1. Sc2Cu2Be15 in C2/m, monoclinic: PBE formation energy -0.15 eV atom⁻¹
2. Tl2Ca2O5 in Cmcm: PBE net magnetic moment μ 0.00 μB per atom
3. Ni9O10 in C2/m, monoclinic: r²SCAN+U (remark: the magnetic order is undecided) largest site-resolved magnetic moment 1.67 Bohr magnetons, spontaneous magnetization 0.00 T, spin polarization ratio at the Fermi energy (absolute value) 100 %, energetic preference for ferromagnetism over the lowest-lying alternative ordering -63 meV per magnetic atom
4. Pt2CuZn in P4/mmm: r²SCAN density 15.63 g/cc, decomposition energy (negative if stable) 6 meV atom⁻¹, cohesion energy 4.59 eV atom⁻¹, DOS at the Fermi level 0.32 per eV per atom
5. Tl2PtCl4 in P4/mmm, tetragonal: r²SCAN density 5.74 g/cc, decomposition energy (negative if stable) 5 meV atom⁻¹, cohesion energy 3.12 eV atom⁻¹
6. TaW5B2H in Cm, monoclinic, ISPIN = 1: r²SCAN formation energy -0.20 eV atom⁻¹
7. BeCr2O4 in Pnma: r²SCAN largest site-resolved magnetic moment 2.44 Bohr magnetons, spontaneous magnetization 0.00 T, energetic preference for ferromagnetism over the lowest-lying alternative ordering -24 meV per magnetic atom [observed: ordered moment 1.6 μB (olivine, for Cr, Cr I site, neutron diffraction)]
8. SrLaNiO4 in I4mm: r²SCAN+rVV10 largest site-resolved magnetic moment 1.02 Bohr magnetons, spontaneous magnetization 0.00 T, spin polarization ratio at the Fermi energy (absolute value) 0.0 %, energetic preference for ferromagnetism over the lowest-lying alternative ordering -5 meV per magnetic atom
9. Sr4Fe2Ti2O11 in Cmmm, orthorhombic: r²SCAN+U average volume per atom 12.5 Å^3/atom
10. TlBa2NbO6 in P4mm, tetragonal: HSE06 average volume per atom 15.1 Å^3/atom
11. NaMnO4 in Imma: r²SCAN calculated band gap Eg 2.09 eV
12. NbReO5Cl2 in Cm, monoclinic: r²SCAN+rVV10 average volume per atom 17.8 Å^3/atom
13. CsFeF3 in P63/mmc, hexagonal: PBE average volume per atom 19.0 Å^3/atom
14. TlGeI3 in R3c, rhombohedral: r²SCAN formation energy -0.47 eV atom⁻¹
15. Mo2Te3Se in R3m, compare: mixture: PBEsol Eg (PBEsol) 0.80 eV
16. PdF2-type CoF2, start: HSE06: spin-polarised G0W0@HSE06 onset of empty d states above EC in HSE06-based G0W0 0.00 eV
17. Li2MgW2O8 in P-1: r²SCAN density 6.54 g/cc, decomposition energy (negative if stable) -4 meV atom⁻¹, cohesion energy 5.88 eV atom⁻¹
18. HfTi2B6 in P6/mmm: PBEsol, fully quasi-harmonic average linear CTE at room temperature from full quasi-harmonic PBEsol calculations 5.0 ×10⁻⁶ K⁻¹
19. RbKAu2Te2 in P-3m1, trigonal: r²SCAN+rVV10 net magnetic moment μ 0.00 μB per atom
20. NiCoSe2 in P-3m1, trigonal, j: 1.1, double counting: fixed, kelvin: 600: PBEsol+DMFT at 600 K with J = 1.1 eV and a fixed double counting relative DMFT spectral weight of the magnetic ions at the poorer gap edge (taken as 0 for no gap or a gap set by a wide band) 0.0 %
21. HgSiO3 in Pnma, orthorhombic: r²SCAN density 5.99 g/cc, cohesion energy 4.63 eV atom⁻¹
22. V2O5 in Fdd2: r²SCAN density 2.25 g/cc, decomposition energy (negative if stable) 50 meV atom⁻¹, cohesion energy 5.79 eV atom⁻¹ [observed: V2O5 (orthorhombic, Pmmn): density 3.35 g/cm³ (theoretical density), cohesive energy 3802 kJ/mol, or 5.629 eV per atom (atomization energy at 0 K)]
23. CuFeF4 in C2/m, monoclinic: r²SCAN net magnetic moment μ 0.00 μB per atom
24. 1T-HfS2: r²SCAN+D4 net magnetic moment μ 0.00 μB per atom
25. MgRu2Ga in Fm-3m: PBE net magnetic moment μ 0.00 μB per atom
26. N2S3O in Cc, monoclinic: r²SCAN+D4 average volume per atom 18.4 Å^3/atom
27. Ni2Si in Pnma: r²SCAN average volume per atom 10.7 Å^3/atom [observed: volume 10.92 Å³/atom (diffraction)]
28. Pr4Lu2O9 in C2/m: HSE06 (remark: 4f levels left out) calculated band gap Eg 4.89 eV
29. GaVWO6 in P42nm: PBE formation energy -2.06 eV atom⁻¹
30. Li2MgAl2Te5 in C222, orthorhombic, ISPIN = 1: r²SCAN average volume per atom 30.8 Å^3/atom
31. Na4P2S7 in Cm, monoclinic: r²SCAN+rVV10 density 2.19 g/cc, decomposition energy (negative if stable) 27 meV atom⁻¹, cohesion energy 3.46 eV atom⁻¹
32. Mg2FeH6 in Fm-3m, cubic: r²SCAN density 2.85 g/cc, decomposition energy (negative if stable) -132 meV atom⁻¹, cohesion energy 2.78 eV atom⁻¹ [observed: density 2.72 g/cm³]